Computed values

## Zn<sub>3</sub>O<sub>2</sub>Se (Imm2)
MACE-MPA-0 (machine-learned potential) results
mean atomic volume: 15.3 Å3/atom

## In<sub>4</sub>SeS<sub>3</sub> (Pm)
PET-OMat-S (machine-learned potential) results
remark: doubtful: it relaxed to a cell whose proportions differ from the given one's by over 8%
mean atomic volume: 27.2 Å3/atom

## cubic PbTiO<sub>3</sub> (Pm-3m)
DFT (PBE) results
mean atomic volume: 12.5 Å3/atom
measured: PbTiO3 (P4mm): volume = 12.63 Å³/atom (diffraction)

## InTe (R3m), at a pressure of 1.5 GPa
vdW-DF-cx results
mean atomic volume: 33.7 Å3/atom
measured: InTe (Fm-3m) at ambient pressure: volume = 29.22 Å³/atom (diffraction)

## Zn<sub>2</sub>SeTe (R3m)
PET-OMat-S+D3(BJ) (machine-learned potential) results
mean atomic volume: 25.4 Å3/atom

## Sn<sub>2</sub>CdSeTe<sub>2</sub> (P3m1)
PET-OMat-S (machine-learned potential) results
mean atomic volume: 30.1 Å3/atom

## Bi<sub>2</sub>RuFeO<sub>6</sub> (R3), (0001) biaxial strain, ε = +3%
PET-OMat-S (machine-learned potential) results
mean atomic volume: 13.5 Å3/atom

## zinc-blende SiSn
PET-OMat-S (machine-learned potential) results
mean atomic volume: 28.0 Å3/atom

## Sc<sub>4</sub>In<sub>3</sub>YN<sub>8</sub> (Pm)
PET-MAD-S 1.6 (machine-learned potential) results
mean atomic volume: 12.2 Å3/atom

## CuInCl<sub>4</sub> (P2/m)
PBE+D3(BJ) results
mean atomic volume: 22.8 Å3/atom

## TaNbP<sub>2</sub> (Imm2)
WC results
mean atomic volume: 15.6 Å3/atom

## diamond cubic Si (Fd-3m)
DFT (LDA) results
mean atomic volume: 19.9 Å3/atom
measured: volume = 20.02 Å³/atom (300 K, diffraction)

## hexagonal LaCl<sub>3</sub>, (0001) biaxial strain, ε = -2.4%
DFT (PBEsol) results
mean atomic volume: 25.0 Å3/atom

## LaLuO3 (P3m1)
PBE+D3 results
mean atomic volume: 14.7 Å3/atom

## SiC (Pmma), at a pressure of 4 GPa
DFT (r2SCAN) results
mean atomic volume: 10.4 Å3/atom
measured: SiC (R3m) at ambient pressure: volume = 10.33 Å³/atom (diffraction)

## Mg<sub>2</sub>SnGeO<sub>6</sub> (R3)
rigid-ion Morse (force field) results
mean atomic volume: 10.7 Å3/atom